Simulation summary

compound  symmetry  case  method  remark  result  experimental value
PtFe6Ni7  P4/mmm  -  r2SCAN meta-GGA  -  average DOS within approximately ±0.4 eV of the Fermi level 0.739 states/eV per atom; spin polarisation of the electronic states near the Fermi level -57.17 %; largest local magnetic moment (spin contribution) 2.974 μB  -
SrAgSn  P$\bar{6}$2m  -  r²SCAN+SOC  -  atomic volume 26.8 Å³/atom  -
ordered CuIn0.25Ga0.25Al0.5S2  No. 38  -  r2SCAN meta-GGA  -  computed minimum direct band gap 1.084 eV  -
La$_{5}$As$_{4}$Bi  I4/mmm  -  HSE06 hybrid DFT  doubtful: it includes the strain energy of another functional's geometry  E$_{form}$ -1.70 eV/atom  -
Mg$_{3}$SnSi$_{2}$O$_{8}$  C2/m  biaxially strained by -1% in the (100) plane  HSE06 hybrid DFT  -  atomic volume 12.0 Å³/atom  -
C$_{6}$H$_{6}$Cl$_{2}$N$_{2}$O  P$\bar{1}$  -  r²SCAN+D3(BJ)  -  atomic volume 11.1 Å³/atom  -
PbSbSe2I  C2/m  -  DFT (PBEsol)  -  conduction-band effective mass 0.23 mₑ  -
zinc(II) selenide  P4$_{2}$/mnm  biaxially strained by +1.5% in the (100) plane  r2SCAN meta-GGA  -  atomic volume 24.0 Å³/atom  unstrained ZnSe (F-43m): volume = 22.76 Å³/atom (diffraction)